Simulation summary

molybdenum disulfide, 2D sheet, biaxially strained in-plane by -2.4% / PBEsol / ionization energy: 5.89 eV
tin germanide (SnGe) (R-3m, No. 166), (0001) slab, 21.5 Å film with H-terminated surfaces / PBE (remark: doubtful: the k-points may have missed a band edge, or a crossing of bands) / ionization energy: 4.65 eV
indium aluminum oxide (InAlO3) (Cc, No. 9), (0 1 0) slab, film thickness 12.3 Å / HSE06@PBE / ionization energy: 7.86 eV
chalcopyrite silver gallium telluride, (1 1 0) slab, film thickness 4.5 Å / LDA / ionization energy: 5.79 eV
WMoS2Se2 (Cm, No. 8), 2D sheet, layer number N = 1 / LDA (remark: doubtful) / ionization energy: 5.56 eV
ZrSSe (P3m1, No. 156), 2D sheet, 2-layer / PBE+D3(BJ) (remark: doubtful) / ionization energy: 5.78 eV
SbScSeTe2 (R3m), sheet, 2 layers / LDA (remark: doubtful) / ionization energy: 3.58 eV
delta-gallium selenide (P6_3mc, No. 186), 2D sheet, 2-layer / HSE06@PBE / ionization energy: 5.85 eV; vs expt.: GaSe (P-6m2): ionisation energy 5.4 eV (ultraviolet photoemission in ultrahigh vacuum)
gray arsenic, 2D sheet, layer number N = 1 / r²SCAN+D3(BJ) / ionization energy: 5.68 eV
GeSi4C (Cm), (010) surface, 3.6 Å film / PBEsol / ionization energy: 5.12 eV
wurtzite indium nitride (P6_3mc, No. 186), (11-20) slab, film thickness 7.2 Å / PBE+D3 / ionization energy: 5.38 eV
Pb2SSe (R-3m, No. 166), (11-20) slab, film thickness 4.2 Å / r²SCAN / ionization energy: 4.98 eV